Simulation summary

## Ga3AlN4 in Cm, -3% biaxial strain in the (010) plane
GFN1-xTB (tight binding) results
mean atomic volume: 12.3 Å^3/atom

## Li2ThN2 in P-3, at 9 GPa
GGA-PBEsol results
mean atomic volume: 11.9 Å^3/atom
experiment: Li2ThN2 (P-3) at ambient pressure: volume 13.11 Å³/atom (diffraction)